PET-OMAD-S (machine-learned potential) predicts that AlSi6CGe6 (#1) (far pair) has a pair interaction energy E_int (negative values indicate attraction) of 0.145 eV.

r2SCAN gives Mg at the Au position (Mg_Au) in AuCu2SbS4 (#121) (1 in 4) a calculated largest E_g near the Fermi energy of 0.879 eV and a calculated electronic gap between occupied and empty levels of 0.000 eV.

PBEsol predicts that the (110) surface plane of intermetallic Nb3Cr (#225) (4.5 Å film) has a density of states within about 0.2 eV of the Fermi energy of 1.517 states/eV per atom.

rev-vdW-DF2 predicts that the (100) surface plane of strontium magnesium gallium germanide SrMgGaGe2 (#119) (8.6 Å film) (remark: doubtful: it includes the strain energy of another functional's geometry) has a surface energy σ of 0.81 J m-2.

rev-vdW-DF2 gives the (10-10) surface plane of rhombohedral sodium azide (8.4 Å film) an IP of 4.23 eV.

r2SCAN+rVV10 predicts that the (10-10) surface of Zr3CoNi2Al3 (P-62m) (11.7 Å film) has a density of states within about 0.2 eV of the Fermi energy of 0.725 states/eV per atom.

PBEsol predicts that a neutral Sr vacancy in SrMg2InGe (I4mm) (25-atom cell, from the pure elements) has a formation energy E_f of 2.81 eV.

HSE06 gives the (010) surface plane of YScMn2CSi2 (#8) (7.4 Å film) (remark: doubtful: it includes the strain energy of another functional's geometry) a surface energy σ of 1.62 J m-2.

HSE06 gives the (100) surface plane of cadmium tin zinc telluride CdSnZn2Te4 (#12) (13.7 Å film) (remark: doubtful: it includes the strain energy of another functional's geometry) a surface energy σ of 0.17 J m-2.

HISS predicts that the (10-10) surface plane of cobalt palladium antimonide CoPdSb2 (#164) (13.7 Å film) (remark: doubtful: it includes the strain energy of another functional's geometry) has a surface energy σ of 0.99 J m-2.

MS2 gives YVO4 (yttrium orthovanadate) (#141) a volume of 13.4 Å³/atom. Experiment gives it a volume of 13.28 Å³/atom (diffraction).

LDA gives Mo3Co (Pm-3n) a density of states within about 0.4 eV of the Fermi energy of 1.226 states/eV per atom, an electron spin polarization in an energy window around E_F of -9.55 % and a largest atomic spin magnetic moment of 0.654 μB.

HSE06 gives the (100) surface plane of potassium rhodium phosphide KRh2P2 (#139) (5.8 Å film) a work function Φ of 4.12 eV.

PBEsol gives the tantalum titanium carbide Ta2Ti3C5 (#71) a density of states within about 0.2 eV of the Fermi energy of 0.280 states/eV per atom, a G_Hill of 218.9 GPa, an aggregate Young's modulus Y (VRH) of 528.0 GPa, a VRH Poisson's ratio of 0.206, an isotropic aggregate V_P of 8.070 km/s and an aggregate shear-wave velocity V_S of 4.911 km/s.

r2SCAN gives intermetallic Nb5Bi (#65) a calculated bandgap of 0.00 eV.

WC gives the (100) surface plane of Cs2CdGeTe4 (#121) (18.0 Å film) (remark: doubtful: it includes the strain energy of another functional's geometry) a surface energy σ of 0.19 J m-2.

sX-LDA predicts that the (100) surface plane of RbSrCl2Br (#127) (11.4 Å film) has a calculated direct band gap of 5.077 eV.

HSE06 gives the (100) surface plane of intermetallic SrCa2Pd2 (#127) (11.8 Å film) a calculated bandgap of 0.00 eV.

PBEsol predicts that AgHg2GaSe2S2 (Fmm2) has a formation energy from the elements of -0.32 eV per atom.

PBEsol predicts that the (010) surface plane of magnesium zinc telluride MgZn2Te3 (#9) (19.8 Å film) has an IP of 5.32 eV.

LDA predicts that Na at the Cu position (Na_Cu) (site 1 of 2) in kesterite-type CZGS (1 in 10) (remark: doubtful: it includes the strain energy of another functional's geometry) has a ΔE_sub of -0.69 eV.

PBEsol+DMFT predicts that ordered Co2FeSi0.75Ge0.25 (#221) has a long-time d-shell moment in the paramagnet (maximum over sites) of 2.500 μB and a largest instantaneous d-shell magnetic moment of 2.708 μB.

r2SCAN+SOC predicts that intermetallic HfNb2Sn (#11) has a density of states within about 0.2 eV of the Fermi energy of 0.792 states/eV per atom.

HSEsol predicts that the (101) surface plane of intermetallic Ba5AgZn4 (#123) (11.8 Å film) has a calculated bandgap of 0.00 eV.